{"compound": "Al₂B₂Sb₃P", "space_group": "#187", "method": "r2SCAN+D3(BJ)", "remark": "doubtful: it relaxed to a cell whose proportions differ from the given one's by over 8%", "volume per atom [Å³/atom]": 21.8}
{"compound": "Al₆Se₇", "space_group": "#11", "method": "PET-OMAD-S (machine-learned potential)", "volume per atom [Å³/atom]": 20.5}
{"compound": "KLaSn₂O₆", "space_group": "#123", "method": "MACE-MPA-0 (machine-learned potential)", "volume per atom [Å³/atom]": 13.8}
{"compound": "BeVMn", "space_group": "#40", "system": "under biaxial strain of +1.5% in the (001) plane", "method": "DFT (PBEsol)", "volume per atom [Å³/atom]": 10.6}
{"compound": "Sr₂BiTaO₆", "space_group": "#123", "method": "DFT (PBE)", "volume per atom [Å³/atom]": 15.7}
{"compound": "In2AlGaSe6", "space_group": "R3", "method": "PBE+D3(BJ)", "volume per atom [Å³/atom]": 23.3}
{"compound": "Pb₃Ti₂SnO₉", "space_group": "#99", "system": "under biaxial strain of +1.5% in the (001) plane", "method": "DFT (PBEsol)", "volume per atom [Å³/atom]": 12.9}
{"compound": "GaAl₂PAs₂", "space_group": "#119", "method": "PET-OMAD-S (machine-learned potential)", "volume per atom [Å³/atom]": 22.0}
{"compound": "Mn₂NiO₃", "space_group": "#164", "system": "-1.6% strain applied along the [0001] axis", "method": "DFT (PBEsol)", "volume per atom [Å³/atom]": 9.6}
{"compound": "MgScYO₄", "space_group": "#39", "system": "at a pressure of 12 GPa", "method": "DFT (PBE)", "volume per atom [Å³/atom]": 11.1}
{"compound": "LuNi₄As₂", "space_group": "#136", "method": "DFT (PBE)", "volume per atom [Å³/atom]": 13.8}
{"compound": "fcc nickel", "system": "-0.8% strain applied along the [001] axis", "measured": "unstrained Ni (Fm-3m): volume = 10.94 Å³/atom (293 K, diffraction)", "method": "MACE-MPA-0 (machine-learned potential)", "volume per atom [Å³/atom]": 10.9}
{"compound": "MnFeTi₄O₈", "space_group": "#216", "method": "DFT (PBEsol)", "volume per atom [Å³/atom]": 10.7}
{"compound": "BaSrTi2O6", "space_group": "Amm2", "system": "-3% biaxial strain in the (001) plane", "method": "PET-MAD-S 1.6 (machine-learned potential)", "volume per atom [Å³/atom]": 12.7}
{"compound": "CaSbBr", "space_group": "Fmmm", "method": "revPBE+D3(BJ)", "volume per atom [Å³/atom]": 27.7}
{"compound": "In₃GaP₃Sb", "space_group": "#25", "method": "DFT (PBEsol)", "volume per atom [Å³/atom]": 25.9}
{"compound": "Al₂TaNbO₈", "space_group": "#8", "system": "-4.5% strain applied along the [010] axis", "method": "SevenNet-l3i5 (machine-learned potential)", "volume per atom [Å³/atom]": 11.9}
{"compound": "InGa3P4", "space_group": "R3m", "method": "PET-OMAD-S (machine-learned potential)", "volume per atom [Å³/atom]": 21.4}
{"compound": "AlSb", "space_group": "F-43m", "measured": "volume = 28.86 Å³/atom (diffraction)", "method": "DFT (PBE)", "volume per atom [Å³/atom]": 30.4}
{"compound": "GaNbS₄", "space_group": "#10", "system": "under biaxial strain of -0.5% in the (100) plane", "method": "PBE+D3(BJ)", "volume per atom [Å³/atom]": 19.3}
{"compound": "Sr2ZrSnO6", "space_group": "C2/m", "method": "SevenNet-0 (machine-learned potential)", "volume per atom [Å³/atom]": 14.1}
{"compound": "TaWCSi", "space_group": "#160", "method": "DFT (PBE)", "volume per atom [Å³/atom]": 13.7}
{"compound": "HfTaSe₄", "space_group": "#12", "system": "under biaxial strain of -2% in the (001) plane", "method": "PBE+D3(BJ)", "volume per atom [Å³/atom]": 21.8}
{"compound": "β-TaRu", "measured": "volume = 16.19 Å³/atom (diffraction)", "method": "DFT (PBE)", "volume per atom [Å³/atom]": 16.0}